Calculated properties

- M'-type TaYO4, biaxially strained by +0.5% in the (100) plane: PBEsol theoretical smallest direct gap 4.374 eV [experimental value: unstrained TaYO4 (C2/c): band gap 5.0 eV (transmittance)]
- TiSrO3 [P4mm]: HSE06 theoretical smallest direct gap 3.695 eV [experimental value: TiSrO3 (cubic perovskite, Pm-3m): smallest direct gap 3.77 eV (single crystal, 300 K, spectroscopic ellipsometry)]
- ZnCdTe2 [R3m], biaxially strained by -4.5% in the (0001) plane: PBE theoretical smallest direct gap 0.682 eV
- NaYC2O6 [C2], -1.6% uniaxial strain along [100]: HSE06@PBE theoretical smallest direct gap 6.856 eV
- Na2KCl3 [Immm], uniaxial strain ε = +3% along [100]: HSEsol theoretical smallest direct gap 6.198 eV
- tetragonal LLTO (Ti2LaLiO6): PBE theoretical smallest direct gap 2.289 eV
- monoclinic NiP2 [C2/c], +1.6% biaxial strain in the (100) plane, other dimensions held: HSEsol (remark: doubtful: the k-points may have missed a band edge, or a crossing of bands) theoretical smallest direct gap 1.407 eV [experimental value: unstrained NiP2 (C2/c): optical gap 0.73 eV (300 K, direct)]
- SnTiO4 [Cmmm]: LDA theoretical smallest direct gap 1.784 eV
- rock-salt NaBr [Fm-3m]: GLLB-SC theoretical smallest direct gap 7.889 eV [experimental value: band gap 7.5 eV (NaCl structure)]
- ZrHfGe2O8 [C2/m], +1.5% strain along the [010] axis, no transverse cell relaxation: PBE theoretical smallest direct gap 1.279 eV
- SnSi3O8 [R3m], 5 GPa: PBE theoretical smallest direct gap 3.429 eV
- chalcopyrite MgSiN2 [I-42d]: PBEsol theoretical smallest direct gap 3.573 eV [experimental value: MgSiN2 (Pna21): smallest direct gap 6.35 eV (film, optical transmittance)]
- Zr2SnCaO6 [P4/mmm], 4 GPa: PBE0@PBE theoretical smallest direct gap 4.789 eV
- Sb2S3 [C2/m]: r²SCAN+D3(BJ) theoretical smallest direct gap 1.397 eV [experimental value: Sb2S3 (Pnma): smallest direct gap 1.72 eV (single crystal, optical absorption)]
- HfSiO4 [P21], biaxially strained by -2% in the (001) plane: B3LYP+D3(BJ) theoretical smallest direct gap 6.590 eV
- SnMg2GeO6 [R3], biaxially strained by +2% in the (11-20) plane: GW (G₀W₀@PBEsol) theoretical smallest direct gap 3.734 eV
- Ti2HfBaO7 [Imma]: HSE06 theoretical smallest direct gap 4.069 eV
- Pb2Cs2Cl3IBr2 [Pmm2], (001) in-plane biaxial strain of +2%, no out-of-plane cell relaxation: PBE theoretical smallest direct gap 1.656 eV
- Zr4S7Se [Pm]: HSEsol theoretical smallest direct gap 1.368 eV
- Pb2BiNaO6 [P4mm]: mBJ theoretical smallest direct gap 1.830 eV
- ScGaB2N4 [Amm2], +1% uniaxial strain along [010], other dimensions held: LAK theoretical smallest direct gap 2.606 eV
- CdCl2 [P-4m2]: HSE06@PBE theoretical smallest direct gap 4.230 eV [experimental value: CdCl2 (R-3m): band gap 6.4 eV (single crystal, near-normal-incidence reflectance)]
- brookite TiO2 [Pbca]: LDA theoretical smallest direct gap 2.240 eV [experimental value: band gap 3.2 eV (brookite)]
- W3MoO12 [Pmm2]: LDA theoretical smallest direct gap 0.174 eV
- NaTaO3 [R3c]: GLLB-SC theoretical smallest direct gap 5.150 eV [experimental value: NaTaO3 (perovskite, Pnma): band gap 4.0 eV (powder, solid-state synthesis at 850 °C)]
- AlB3P4 [Imm2]: r²SCAN+rVV10 theoretical smallest direct gap 1.141 eV
- rutile SnO2 [P42/mnm], biaxially strained by +1.2% in the (110) plane: HSEsol theoretical smallest direct gap 2.414 eV [experimental value: unstrained SnO2 (rutile, P42/mnm): band gap 3.8 eV (powder, UV-vis-NIR diffuse reflectance)]
- TaBiBa2O6 [Pmm2]: PBEsol theoretical smallest direct gap 2.270 eV [experimental value: TaBiBa2O6 (R-3): band gap 3.2 eV (film, 40 nm, optical absorption)]
- Sn3Cd3Mg2O8 [C2]: HSE06@PBE theoretical smallest direct gap 1.804 eV
- TiHfO4 [Pmc21], biaxially strained by -1.5% in the (100) plane: HSE06 theoretical smallest direct gap 4.667 eV
- Zr3Si3N8 [P-6], at the lattice parameters of Ge3Si3N8: HSE06@PBE theoretical smallest direct gap 2.147 eV
- SnGeSi4 [Imm2], biaxially strained by +1% in the (001) plane: HSE06@PBE theoretical smallest direct gap 0.785 eV